Calculated properties

Formula  Symmetry  Case  Functional  Remark  Result  measured
Cu2 In1 O4 Rb1  Amm2, #38  -  revTPSS  -  near-Fermi-level density of states (DOS, window half-width ≈ 0.2 eV) 0.496 states/eV per atom  -
In3Cu5O4  Cm  -  PBE+D3(BJ)  doubtful: it includes the strain energy of another functional's geometry  E_f -0.36 eV/atom  -
Ir1 Ni3  Pmm2, #25  -  MACE-MPA-0 (machine-learned potential)  -  Hill-averaged shear modulus GH 100.5 GPa; E_Hill 264.7 GPa; ν_VRH 0.317; polycrystalline longitudinal sound velocity 5.420 km/s; vt (polycrystal) 2.804 km/s; θD from elastic constants 408.6 K  -
alumina (Al₂O₃)  P3₁21, #152  -  GLLB-SC  -  conduction-band effective mass 0.47 m₀  -
Mo2 N6 Nb3 Zr1  P3m1, #156  (0001) plane strained biaxially by +2.4%  PBEsol  -  near-Fermi-level density of states (DOS, window half-width ≈ 0.4 eV) 0.429 states/eV per atom  -
Au2Cu  P-3m1  -  PBE+D3(BJ)  -  near-Fermi-level density of states (DOS, window half-width ≈ 0.2 eV) 0.290 states/eV per atom; Fermi velocity averaged over the Fermi surface 11.27 10⁵ m/s  -
Pt1 Se3 Te1 Zn3  P4/mmm, #123  -  PET-OMat-S (machine-learned potential)  -  E_f -0.28 eV/atom  -
Bi1 In2 La1 O6  P3̄m1, #164  -  MACE-MPA-0 (machine-learned potential)  -  lowest ω_opt(Γ) (< 0 if imaginary) 40.95 cm-1  -
α-cesium lead iodide  Pm3̄m, #221  -  PET-OMAD-S (machine-learned potential)  -  average volume per atom 48.7 Å^3/atom  CsPbI3 (Pnma): volume 44.51 Å³/atom (295 K, diffraction)
HfZrGe2O8  I-4m2  -  PBEsol  -  conduction-band effective mass 0.50 m₀  -
wurtzite ZnO  P63mc  -  PBE  doubtful: it includes the strain energy of another functional's geometry  E_f -1.41 eV/atom  formation enthalpy -350.5 kJ/mol (wurtzite, 298.15 K)
Ge1 In2 O7 Si1  Cm, #8  (100) plane strained biaxially by -1.6%  PBEsol  -  lattice constant a 6.695 Å; unit-cell edge length b 8.630 Å; lattice constant c 4.771 Å; ρ 5.438 g/cm^3; average nearest-neighbour interatomic distance 1.757 Å; d_min(Ge–first shell) 1.739 Å  -
PdAu4Cu3Sn4  C2/m  at 3 GPa  LDA  -  computed band gap Eg 0.00 eV  -
Al2 C2 Hf1 Ti3  P3m1, #156  -  PBE  -  E_f -0.72 eV/atom  -
Be1 S4 Zn3  P3m1, #156  (112̄0) plane strained biaxially by -1%  PBEsol  -  harmonic mean of the directional hole effective masses 0.517 m₀; E(ε) − E(0) 1.958 meV atom⁻¹; average in-plane stress (tensile positive) -1.584 GPa  -
Si4 Ta1 Ti3  Pmmm, #47  -  PET-OMat-S (machine-learned potential)  -  Hill-averaged shear modulus GH 53.47 GPa; E_Hill 142.4 GPa  -
Au3 Zn1  Pm3̄m, #221  -  optB88-vdW  -  elastic constant C44 37.06 GPa; ν_VRH 0.427; polycrystalline longitudinal sound velocity 3.252 km/s; vt (polycrystal) 1.161 km/s; θD from elastic constants 151.7 K  -
I5 La3 Si1  P1̄, #2  -  PBEsol  -  average volume per atom 39.6 Å^3/atom  -
Bi1 Sb3 Se3 Te3  R3m, #160  -  PBE+D3  doubtful: the gap is so narrow that the bands may be inverted  conduction-band effective mass 0.10 m₀  -
C1 Ge3 Si3 Sn1  R3m, #160  -  GFN1-xTB (tight binding)  -  computed band gap Eg 0.00 eV  -
In1 Mg10 Tl1  C2, #5  -  r²SCAN  -  lattice constant a 10.82 Å; unit-cell edge length b 5.506 Å; lattice constant c 9.508 Å; ρ 3.462 g/cm^3; average nearest-neighbour interatomic distance 3.132 Å; interaxial angle β in the conventional cell 107.9 °  -
Ag  Im-3m  -  PBE  -  Fermi velocity averaged over the Fermi surface 13.97 10⁵ m/s  -
ordered Sn₀.₁₂₅Si₀.₈₇₅C  Pm, #6  -  TPSS  -  harmonic mean of the directional hole effective masses 0.661 m₀  -
Li1 Nb1 S3  R3c, #161  (0001) plane strained biaxially by +1%  PBE  -  strain along the (0001) plane normal -0.755 %  -